DFT results

DFT-PBEsol run on Ni2 O7 Pb1 Sn2 (I4/mmm, no. 139) (remark: not the ground state) finished: average DOS within approximately ±0.4 eV of the Fermi level = 0.160 states/eV per atom, spin polarisation in the vicinity of the Fermi level = -16.84 %, VRH shear modulus G = 67.20 GPa, Hill-averaged Young's modulus = 176.8 GPa, single-crystal elastic constant C11 = 281.8 GPa, single-crystal elastic constant C12 = 125.1 GPa
DFT-r2SCAN run on Cu3 In3 S5 Se1 (P31m, no. 157) finished: average DOS within approximately ±0.4 eV of the Fermi level = 0.132 states/eV per atom, VRH shear modulus G = 21.33 GPa, Hill-averaged Young's modulus = 57.85 GPa, single-crystal elastic constant C11 = 98.09 GPa, single-crystal elastic constant C12 = 55.51 GPa, single-crystal elastic constant C13 = 41.74 GPa
HSEsol run on Sn5Ge4Pb3 (Cm) finished: average DOS within approximately ±0.4 eV of the Fermi level = 0.099 states/eV per atom
vdW-DF-cx run on monoclinic wolframite-type copper(II) tungstate, (010) biaxial strain, ε = +1% (remark: not the ground state; doubtful: the run may have ended in a false, metastable or unconverged electronic or spin state) finished: average DOS within approximately ±0.4 eV of the Fermi level = 0.430 states/eV per atom, maximum site-projected spin moment = 0.000 Bohr magnetons [experimental value: unstrained CuWO4 (triclinic cuproscheelite, P-1): ordered moment 0.67 μB (for Cu)]
DFT-HSE06 run on ordered Sn0.25Ge1.75C (P3m1, no. 156), uniaxial strain ∥ [11-20]: +0.5% finished: average DOS within approximately ±0.4 eV of the Fermi level = 0.112 states/eV per atom, E_strain = 0.231 meV per atom, uniaxial stress (tension positive) = 0.872 GPa
DFT-HSE06 run on ordered TiTa0.5Nb0.5Cu4 (C2/m, no. 12) finished: average DOS within approximately ±0.4 eV of the Fermi level = 0.335 states/eV per atom, maximum phonon frequency at Γ (simulation cell) = 295.2 cm⁻¹, alloy formation enthalpy from the Immm parent compounds TiNbCu4 and TiTaCu4 = 0.315 meV per atom
DFT-r2SCAN run on ordered Mg0.6Cd0.4 (C2/m, no. 12) finished: average DOS within approximately ±0.4 eV of the Fermi level = 0.303 states/eV per atom, maximum phonon frequency at Γ (simulation cell) = 283.7 cm⁻¹
SCAN run on tetragonal diiron boride finished: average DOS within approximately ±0.4 eV of the Fermi level = 0.469 states/eV per atom, spin polarisation in the vicinity of the Fermi level = -44.66 %, maximum site-projected spin moment = 2.428 Bohr magnetons [experimental value: ordered moment 1.9 μB (tetragonal CuAl2-type, for Fe)]
DFT (LDA) run on Mo3 Ta1 (Immm, no. 71) finished: average DOS within approximately ±0.4 eV of the Fermi level = 0.532 states/eV per atom
DFT-r2SCAN run on Zr6MnFe2Rh3 (Cmmm) finished: average DOS within approximately ±0.4 eV of the Fermi level = 0.615 states/eV per atom, spin polarisation in the vicinity of the Fermi level = 16.48 %, maximum phonon frequency at Γ (simulation cell) = 248.9 cm⁻¹, maximum site-projected spin moment = 1.692 Bohr magnetons, alloy formation enthalpy from the P4/mmm parent compounds Zr2MnRh and Zr2FeRh = 10.77 meV per atom
DFT-PBEsol run on Fe2 Ge1 Si1 Y1 (I4mm, no. 107) finished: average DOS within approximately ±0.4 eV of the Fermi level = 0.974 states/eV per atom, maximum phonon frequency at Γ (simulation cell) = 432.4 cm⁻¹, alloy formation enthalpy from the I4/mmm parent compounds YFe2Ge2 and YFe2Si2 = -2.509 meV per atom
DFT-HSE06 run on ordered AlGeSe1.5S0.5 (Fmm2, no. 42) finished: average DOS within approximately ±0.4 eV of the Fermi level = 0.207 states/eV per atom, maximum phonon frequency at Γ (simulation cell) = 469.5 cm⁻¹
DFT-HSE06 run on Au1 Cu2 Ge1 La4 (Pmm2, no. 25) finished: average DOS within approximately ±0.4 eV of the Fermi level = 0.842 states/eV per atom, maximum phonon frequency at Γ (simulation cell) = 148.0 cm⁻¹, alloy formation enthalpy from the Pmm2 parent compounds La4Au3Ge and La4Cu3Ge = -3.483 meV per atom
BEEF-vdW run on Sc3HfAl8 (P3m1) finished: average DOS within approximately ±0.4 eV of the Fermi level = 0.547 states/eV per atom
DFT-r2SCAN run on Ba1 Fe1 O5 Sr2 (Immm, no. 71) finished: average DOS within approximately ±0.4 eV of the Fermi level = 0.191 states/eV per atom, spin polarisation in the vicinity of the Fermi level = 88.20 %, maximum site-projected spin moment = 3.392 Bohr magnetons
DFT-r2SCAN run on calcium ruthenium trioxide (Cmcm, no. 63) (remark: doubtful: a missing or small moment may come from starting with too little spin, or none) finished: average DOS within approximately ±0.4 eV of the Fermi level = 0.641 states/eV per atom
DFT-r2SCAN run on ordered TaWS3.5Se0.5 (P3m1, no. 156) finished: average DOS within approximately ±0.4 eV of the Fermi level = 0.416 states/eV per atom
optB86b-vdW run on Ir7 Ni1 Ta4 (C2/m, no. 12), (001) biaxial strain, ε = +2% finished: average DOS within approximately ±0.4 eV of the Fermi level = 0.609 states/eV per atom
DFT (LDA) run on Se1 V2 (P4/nmm, no. 129) finished: average DOS within approximately ±0.4 eV of the Fermi level = 0.812 states/eV per atom
DFT-PBEsol run on Br2 Cl4 Cs2 Ru1 (I4/mmm, no. 139) finished: average DOS within approximately ±0.4 eV of the Fermi level = 0.459 states/eV per atom, spin polarisation in the vicinity of the Fermi level = -89.92 %, VRH shear modulus G = 6.22 GPa, Hill-averaged Young's modulus = 15.87 GPa, maximum phonon frequency at Γ (simulation cell) = 318.8 cm⁻¹, maximum site-projected spin moment = 1.303 Bohr magnetons
rSCAN run on Al3 C1 Co8 (P422, no. 89), using the W8Al3C cell parameters finished: average DOS within approximately ±0.4 eV of the Fermi level = 0.731 states/eV per atom, spin polarisation in the vicinity of the Fermi level = -53.54 %, maximum site-projected spin moment = 1.796 Bohr magnetons
WC run on CdHgSb2As2 (Pm) finished: average DOS within approximately ±0.4 eV of the Fermi level = 0.377 states/eV per atom
SOGGA11 run on In1 Ni2 Ti3 (P4/mmm, no. 123) finished: average DOS within approximately ±0.4 eV of the Fermi level = 1.288 states/eV per atom
DFT (LDA) run on Ca1 Zn1 (Pm-3m, no. 221) finished: average DOS within approximately ±0.4 eV of the Fermi level = 0.672 states/eV per atom
WC run on ordered Ta0.5Nb0.5Pt4 (P4/m, no. 83) finished: average DOS within approximately ±0.4 eV of the Fermi level = 0.996 states/eV per atom
DFT-HSE06 run on ordered Hf1.5Ti1.5Fe2Ni (I4/mmm, no. 139) finished: average DOS within approximately ±0.4 eV of the Fermi level = 0.473 states/eV per atom, maximum phonon frequency at Γ (simulation cell) = 276.4 cm⁻¹
rMS-RPBEl run on HfPt4Se9Te (P3m1), +1.6% biaxial strain in the (0001) plane finished: average DOS within approximately ±0.4 eV of the Fermi level = 0.250 states/eV per atom
WC run on Al9 Cu1 Rh2 (P-3m1, no. 164) finished: average DOS within approximately ±0.4 eV of the Fermi level = 0.431 states/eV per atom
DFT (LDA) run on TiRh2Ge2 (Fmmm) finished: average DOS within approximately ±0.4 eV of the Fermi level = 0.697 states/eV per atom
r2SCAN+rVV10 run on B4 Ni3 W1 (Cm, no. 8) finished: average DOS within approximately ±0.4 eV of the Fermi level = 0.395 states/eV per atom, alloy formation enthalpy from the Cmcm parent compounds WB and NiB = 102.4 meV per atom
DFT (LDA) run on titanium sesquisulfide (Immm, no. 71) finished: average DOS within approximately ±0.4 eV of the Fermi level = 0.542 states/eV per atom
DFT-r2SCAN run on Cu1 Ir4 Pd5 (P2/m, no. 10) finished: average DOS within approximately ±0.4 eV of the Fermi level = 1.042 states/eV per atom, maximum phonon frequency at Γ (simulation cell) = 244.2 cm⁻¹, alloy formation enthalpy from the R-3m parent compounds Ir2Pd3 and Ir2Cu3 = -18.42 meV per atom